First-principles data

Crystal, Space group, System, Functional, Remark, Result, experimental value
L10 NiFe(110) slab, "P4/mmm, No. 123", 10.7 Å thick layer, GGA-PBEsol, -, magnetization M 1.70 μB per atom, -
In₆Al₂P₆SbAs, "Cm, No. 8", -, LDA, doubtful: it includes the strain energy of another functional's geometry, mixing energy relative to In₃AlP₃As and In₃AlP₃Sb in the Aem2 structure 2.979 meV atom⁻¹, -
phenacite-type Ge₃N₄, -, "neutral native nitrogen interstitial, supercell size: 28 atoms", LDA, -, total magnetic moment per cell 1 μ_B; largest local spin magnetic moment μ_spin 0.375 μ_B, -
TiVC2, R-3m, "neutral C interstitial, 28-atom cell, from the pure elements", GGA-PBE, -, formation enthalpy 3.00 eV, -
HfMoAs2, Imm2, "neutral Mo-on-As antisite (next to 2 Hf and 4 Mo), 36-atom cell", WC, -, electronic DOS in a window of about ±0.4 eV centered on the Fermi energy 0.342 states/eV per atom, -
Ta2W2Mo, Fmm2, -, GGA-PBE, doubtful: it includes the strain energy of another functional's geometry, ΔE_f -0.04 eV per atom, -
ordered Al₀.₇₅Ga₀.₂₅Sb, "P-43m, No. 215", -, PET-OMat-S (machine-learned potential), -, cell volume per atom 30.2 Å³ per atom, -
ordered Ga₀.₆Al₀.₄As, "R3m, No. 160", "neutral gallium vacancy defect (site 3 of 3), supercell size: 40 atoms", revPBE+D3(BJ), doubtful, total magnetic moment per cell 0.220 μ_B; largest local spin magnetic moment μ_spin 0.039 μ_B, -
Rh₂Sn(100) slab, "Pnma, No. 62", 5.5 Å thick layer, GGA-PBEsol, -, surface formation energy 1.55 J/m^2, -
zinc-blende InAs, "F-43m, No. 216", -, GGA-PBE, -, cell volume per atom 29.6 Å³ per atom, volume 27.79 Å³/atom (diffraction)
MoC, -, "film with its surfaces parallel to the (11-20) planes, ~7 Å thick, outermost C replaced by P", GGA-PBEsol, -, WF 4.57 eV, -
YRuBi, "F-43m, No. 216", "neutral bismuth vacancy defect, 24-atom supercell, elemental reference states", GGA-PBE, -, formation enthalpy 2.87 eV, -
ZrTi₂FeNi₂, "P2₁/m, No. 11", -, MACE-MPA-0 (machine-learned potential), doubtful, ΔE_f -0.37 eV per atom, -
ordered Pt₂Ge₀.₂₅Si₀.₇₅, "C2/m, No. 12", -, AM05, -, electronic DOS in a window of about ±0.4 eV centered on the Fermi energy 0.265 states/eV per atom, -
Fe2CoNi5, Pmmm, -, GGA-PBE, -, electronic DOS in a window of about ±0.4 eV centered on the Fermi energy 0.790 states/eV per atom; spin polarisation in the vicinity of the Fermi level -55.42 %; largest local spin magnetic moment μ_spin 2.844 μ_B, -
Ti₃WSi₈, "C2, No. 5", "silicon-site germanium (next to 2 Si and 4 Ti), on 1 of 24 sublattice sites", GGA-PBEsol, -, electronic DOS in a window of about ±0.4 eV centered on the Fermi energy 0.411 states/eV per atom, -
Sr₂ZrNbO₆, "Fm-3m, No. 225", -, GGA-PBE, -, electronic DOS in a window of about ±0.4 eV centered on the Fermi energy 0.208 states/eV per atom, -
TlInP₂, "Cm, No. 8", "phosphorus-site germanium (next to 1 In and 3 Tl), biaxially strained by -2% in the (11-20) plane ({110} in cubic notation), 5.56% replaced by germanium", GGA-PBE, "doubtful: the moment doesn't fit the electron count, so bands are partly filled on this k-mesh", total magnetic moment per cell 0.555 μ_B; largest local spin magnetic moment μ_spin 0.058 μ_B, -
NaLiAg8Cl10, P-1, -, RPBE, -, average electron effective mass 0.32 m0, -
Sr₂HfSiO₆, "Fm-3m, No. 225", -, r²SCAN, -, length of lattice vector a 7.739 Å; density 6.847 g/cm³; average nearest-neighbour interatomic distance 2.018 Å; minimum distance between any two atoms 1.806 Å, -
ordered PtGe₀.₅Si₀.₅, "Pmn2₁, No. 31", -, MACE-MPA-0 (machine-learned potential), -, B_0 171 GPa, -
MnS₂(001) slab, "Fd-3m, No. 227", 9.3 Å thick layer, GGA-PBEsol, -, magnetization M 0.88 μB per atom, -
Pt4GeSi, C2/m, "Ga substituting for Si, 1 in 4", SCAN, doubtful: it includes the strain energy of another functional's geometry, ΔE_sub 0.77 eV, -
Sr2TiSnO6, I4/m, "(100) surface, 8.4 Å film", GGA-PBEsol, -, ionization potential (IP) 6.25 eV, -